First-principles data

Task: estimate the DFT-HSE06 result for trigonal ordered WS<sub>0.5</sub>Se<sub>1.5</sub> [P-3m1].
Answer: calculated lowest direct band-gap energy E<sub>dir</sub> 1.367 eV

Q: What does DFT-PBEsol give for coesite (SiO<sub>2</sub>) [C2/c] (+2.25% biaxial strain in the (001) plane)?
A: The volume is 12.0 Å3/atom.
In experiments on unstrained SiO2 (C2/c), the volume is 12.71 Å³/atom (diffraction).

Q: What does PET-OMAD-S+D3(BJ) (machine-learned potential) give for monoclinic Hf<sub>2</sub>ZrTiO<sub>8</sub> [C2/m] (-1.5% biaxial strain in the (001) plane)?
A: The strain-induced change in total energy is 5.193 meV atom⁻¹ and the mean biaxial stress (tension positive) is -4.707 GPa.

Task: estimate the rev-vdW-DF2 result for MoAsBr [P-6m2].
Answer: average DOS within approximately ±0.2 eV of the Fermi level 0.993 states/eV per atom

Q: What does PBE+D3(BJ) give for orthorhombic ordered MoSe<sub>1.5</sub>Te<sub>0.5</sub> [Imm2] (+1.5% biaxial strain in the (010) plane)?
A: The strain-induced change in total energy is 5.437 meV atom⁻¹ and the mean biaxial stress (tension positive) is 2.837 GPa.

Task: estimate the DFT-r2SCAN result for SnCSi2O8 [Cmmm].
Answer: calculated lowest direct band-gap energy E<sub>dir</sub> 2.597 eV

Task: estimate the DFT-PBEsol result for monoclinic ordered HfS<sub>1.25</sub>Te<sub>0.75</sub> [Cm].
Answer: mean distance between the hafnium site and the 6 closest atoms 2.661 Å

Q: What does optB88-vdW give for PtAu [R-3m] (-1.6% biaxial strain in the (0001) plane)?
A: The average DOS within approximately ±0.2 eV of the Fermi level is 0.515 states/eV per atom and the avg. Fermi velocity v<sub>F</sub> is 7.059 10⁵ m/s.